| Formula | Space group | System | Theory | Result | measured |
|---|---|---|---|---|---|
| Sr₂CuO₃ (distrontium cuprate) | #71 | - | r2SCAN+rVV10 | density 5.55 g/cm³; energy above competing phases -35 meV/atom; cohesive energy 5.14 eV/atom | - |
| AcCrS₃ | #74 | - | r2SCAN+rVV10 | density 5.95 g/cm³; energy above competing phases 56 meV/atom; cohesive energy 5.15 eV/atom | - |
| KNaV₂O₆ | #148 | - | DFT-r2SCAN | formation energy -2.44 eV/atom | - |
| YBiTe | P4/nmm | - | DFT-PBEsol | density 8.18 g/cm³; states at Fermi level 0.18 per eV per atom | - |
| Pd3Pt5P | Cmcm | - | DFT-PBEsol | volume 14.7 Å³/atom | - |
| Li₆In₂AsP₃ | #5 | NSP calculation | DFT-r2SCAN | density 3.29 g/cm³ | - |
| CsYHg₂Cd₂ | #164 | - | DFT-PBEsol | phonon-limited resistivity at 300 K along the best direction 49.57 μΩ cm; ratio of the highest to the lowest resistivity by direction 6.00; phonon-limited resistivity at 77 K by Ziman's formula 15.40 μΩ cm; rise of the phonon-limited resistivity with temperature at 300 K 0.34 % per K; Drude lifetime of the electrons at 300 K 7.1 fs; plasma energy in PBEsol 3.16 eV | - |
| Nb₂Se | #129 | - | r2SCAN, from the optical spectrum | plasma energy of the free electrons 2.91 eV | - |
| TiO2-II | Pbcn | - | DFT-r2SCAN | electronic permittivity 6.69; lowest optical vibration at Γ 147 cm⁻¹; highest vibration at Γ, with the longitudinal shift 850 cm⁻¹ | TiO2 (P42/mnm): electronic permittivity = 6.34 (average over crystal directions) |
| Li2La2AsI5 | Cmmm | - | r2SCAN+rVV10 | density-of-states mass of the electrons 0.85 mₑ; electron mass in the lightest direction 0.18 mₑ; electrons' distance to the next band at their edge 1.55 eV; density-of-states mass of the holes 0.86 mₑ; hole mass in the lightest direction 0.22 mₑ; hole mass in the heaviest direction 22.04 mₑ | - |
| La₄Ga₃ | #220 | - | a learned potential, Reuss's bound at 300 K, on a structure that the potential relaxed and DFT didn't | Reuss bulk modulus at 300 K by a learned potential 48.2 GPa | - |
| Li₂ZrP₂ | #164 | - | r2SCAN+rVV10 | density 3.28 g/cm³; energy above competing phases -15 meV/atom; cohesive energy 4.35 eV/atom | - |
| In₃SeS₂ | #8 | - | DFT-HSE06 | computed band gap 1.50 eV | - |
| AcAgH₃ | #221 | - | DFT-r2SCAN | density 8.49 g/cm³; energy above competing phases 367 meV/atom; cohesive energy 2.85 eV/atom; states at Fermi level 0.28 per eV per atom | - |
| MgGeAs₂ (magnesium germanium arsenide) | #122 | - | DFT-HSE06 | computed least direct gap 1.57 eV | - |
| Hg2AsCl | Pmma | - | r2SCAN+rVV10 | computed least direct gap 0.73 eV | - |
| YTa₃S₆ | #155 | - | DFT-r2SCAN | density 6.87 g/cm³; energy above competing phases -39 meV/atom; cohesive energy 6.12 eV/atom | - |
| Ca₂P₂O₇ (calcium pyrophosphate) | #12 | - | DFT-r2SCAN | volume 13.1 Å³/atom | Ca2P2O7 (P41): volume = 12.27 Å³/atom (diffraction) |
| A15 Ta₃Sn | - | - | DFT-r2SCAN | formation energy -0.08 eV/atom | - |
| PbBr₂Cl₂ | #12 | - | r2SCAN+rVV10 | formation energy -0.82 eV/atom | - |
| Li₃IrH₄ | #63 | - | DFT-r2SCAN | net magnetic moment 0.00 μB/atom | - |
| Sc₁₆O₂₁ | #2 | NSP calculation | DFT-r2SCAN | formation energy -3.61 eV/atom | - |
| AgZn₂InSe₄ | #121 | - | DD-RSH-CAM with spin-orbit coupling | computed band gap 1.86 eV | - |
| KCaCeSbO6 | R3 | - | DFT-HSE06 | computed band gap 4.05 eV | - |
| K4BeP2 | R-3m | - | DFT-r2SCAN | mean electron effective mass 0.34 m_e | - |
| SiP₂S₆ | #146 | - | DFT-PBE | volume 24.5 Å³/atom | - |
| W4P4Se5S6 | P3 | - | r2SCAN+rVV10 | net magnetic moment 0.00 μB/atom | - |
| Nb₂AlB₂ | #127 | - | DFT-r2SCAN | formation energy -0.57 eV/atom | - |
| RbAlSi₂O₆ | #4 | - | DFT-r2SCAN | computed least direct gap 5.35 eV | - |
| Hf₂Zr₂Nb₃H | #119 | - | DFT-r2SCAN | formation energy -0.04 eV/atom | - |
| K2PbMgI6 | R3 | - | r2SCAN+rVV10 | formation energy -1.22 eV/atom | - |
| LiPbSb₂ | #129 | - | r2SCAN+rVV10 | computed band gap 0.00 eV | - |